Computed values

LDA run on CuAu3 (Pm-3m) finished: ⟨v_F⟩ = 8.188 10⁵ m/s, Voigt–Reuss–Hill shear modulus = 39.04 GPa, VRH Young's modulus = 109.7 GPa, elastic stiffness coefficient c11 = 224.2 GPa, elastic stiffness coefficient c12 = 176.3 GPa, elastic stiffness coefficient c44 = 54.21 GPa
PW91 run on NaCl-type zinc(II) selenide finished: ⟨v_F⟩ = 4.827 10⁵ m/s, ΔE relative to the ZB phase = 310.2 meV/atom
PBEsol run on AlCu2Ru (No. 216) finished: ⟨v_F⟩ = 5.133 10⁵ m/s, Voigt–Reuss–Hill shear modulus = 59.72 GPa, VRH Young's modulus = 162.1 GPa, elastic stiffness coefficient c11 = 215.4 GPa, elastic stiffness coefficient c12 = 174.9 GPa, elastic stiffness coefficient c44 = 118.5 GPa
r²SCAN+SOC run on ordered Ta0.5Nb0.5N (No. 123), on the lattice of TaNbC2 (remark: doubtful) finished: ⟨v_F⟩ = 8.013 10⁵ m/s
PBEsol run on α-scandium finished: ⟨v_F⟩ = 2.376 10⁵ m/s, Voigt–Reuss–Hill shear modulus = 34.23 GPa, VRH Young's modulus = 85.73 GPa, elastic stiffness coefficient c11 = 107.0 GPa, elastic stiffness coefficient c12 = 39.26 GPa, elastic stiffness coefficient c13 = 30.17 GPa; vs experiment: shear modulus = 29.7 GPa (α), Young's modulus = 74.4 GPa (hexagonal), C11 = 99.3 GPa (single crystal), C12 = 39.7 GPa (295 K, measured values compiled by Hearmon), C13 = 29.4 GPa (hcp, single crystal, 298 K)
PBEsol run on B2 AlIr finished: ⟨v_F⟩ = 4.601 10⁵ m/s, isotropically averaged Drude plasma energy = 4.367 eV, bulk resistivity × MFP, directional mean = 23.18 10⁻¹⁶ Ω m²
PBE run on dicobalt phosphide (No. 225) finished: ⟨v_F⟩ = 4.818 10⁵ m/s, Voigt–Reuss–Hill shear modulus = 108.5 GPa, VRH Young's modulus = 280.0 GPa, elastic stiffness coefficient c11 = 425.2 GPa, elastic stiffness coefficient c12 = 121.0 GPa, elastic stiffness coefficient c44 = 86.33 GPa
r2SCAN run on Ga2Hg (No. 225) (remark: doubtful) finished: ⟨v_F⟩ = 11.70 10⁵ m/s
PBEsol run on MoNi (No. 221) (remark: doubtful) finished: ⟨v_F⟩ = 3.278 10⁵ m/s
revPBE run on L12 Al3Lu (No. 221) (remark: doubtful) finished: ⟨v_F⟩ = 7.950 10⁵ m/s
PBEsol run on PtCuIrRu (No. 99) (remark: doubtful) finished: ⟨v_F⟩ = 4.529 10⁵ m/s
WC run on AlTa (No. 221) (remark: doubtful) finished: ⟨v_F⟩ = 4.632 10⁵ m/s
r2SCAN run on InCuAu2 (No. 187) (remark: doubtful) finished: ⟨v_F⟩ = 9.545 10⁵ m/s
r2SCAN run on B2 CuPd finished: ⟨v_F⟩ = 4.226 10⁵ m/s, isotropically averaged Drude plasma energy = 5.948 eV, bulk resistivity × MFP, directional mean = 9.897 10⁻¹⁶ Ω m²
RPBE run on D022 vanadium trialuminide finished: ⟨v_F⟩ = 2.159 10⁵ m/s
PBEsol run on gamma-CuTi-type AgTi, -1.5% biaxial strain in the (001) plane (remark: doubtful) finished: ⟨v_F⟩ = 2.406 10⁵ m/s, strain energy per atom = 4.055 meV/atom
r2SCAN run on hcp La (P63/mmc), -2.25% biaxial strain in the (10-10) plane (remark: doubtful) finished: ⟨v_F⟩ = 3.241 10⁵ m/s
PBE run on hexagonal close-packed zinc, -2.4% biaxial strain in the (0001) plane (remark: doubtful) finished: ⟨v_F⟩ = 13.93 10⁵ m/s
PBEsol run on In2NAs (No. 115) finished: ⟨v_F⟩ = 2.955 10⁵ m/s, Voigt–Reuss–Hill shear modulus = 26.56 GPa, VRH Young's modulus = 72.00 GPa, elastic stiffness coefficient c11 = 118.9 GPa, elastic stiffness coefficient c12 = 63.22 GPa, elastic stiffness coefficient c13 = 69.42 GPa
PBE+D3 run on B1 lanthanum antimonide finished: ⟨v_F⟩ = 5.072 10⁵ m/s, isotropically averaged Drude plasma energy = 1.604 eV, bulk resistivity × MFP, directional mean = 99.21 10⁻¹⁶ Ω m²
AM05 run on beta1-trinickel silicide, at 1.5 GPa finished: ⟨v_F⟩ = 1.669 10⁵ m/s
LDA run on Al3Ag (No. 221) (remark: doubtful) finished: ⟨v_F⟩ = 13.33 10⁵ m/s
PBE+SOC run on In2Zn (No. 225) (remark: doubtful) finished: ⟨v_F⟩ = 13.07 10⁵ m/s
PBEsol run on hcp magnesium metal (remark: doubtful) finished: ⟨v_F⟩ = 10.37 10⁵ m/s
r2SCAN run on nickel trialuminide (No. 187) (remark: doubtful) finished: ⟨v_F⟩ = 5.946 10⁵ m/s
LDA (VWN) run on InCs (No. 227) finished: ⟨v_F⟩ = 3.419 10⁵ m/s
LDA run on nickeline (nickel arsenide) (No. 194), -1% biaxial strain in the (0001) plane (remark: doubtful) finished: ⟨v_F⟩ = 5.770 10⁵ m/s
PW91 run on PtCu (No. 187) finished: ⟨v_F⟩ = 7.604 10⁵ m/s, isotropically averaged Drude plasma energy = 7.060 eV, Drude ħω_p (ab-plane component) = 7.819 eV, unscreened plasma frequency along c = 5.221 eV, bulk resistivity × MFP, directional mean = 8.005 10⁻¹⁶ Ω m², (ρλ)_ab = 6.732 10⁻¹⁶ Ω m²
WC run on AlRu2W (No. 225) finished: ⟨v_F⟩ = 2.435 10⁵ m/s
LDA run on Ir2AgNi (No. 123) (remark: doubtful) finished: ⟨v_F⟩ = 3.085 10⁵ m/s
PBEsol run on cubic ReO3 (Pm-3m), at 10 GPa finished: ⟨v_F⟩ = 9.058 10⁵ m/s, isotropically averaged Drude plasma energy = 5.985 eV, bulk resistivity × MFP, directional mean = 12.73 10⁻¹⁶ Ω m²; vs experiment: ReO3 (Pm-3m) at ambient pressure: plasma energy = 5.5 eV
LDA run on In3La (No. 221) (remark: doubtful) finished: ⟨v_F⟩ = 5.833 10⁵ m/s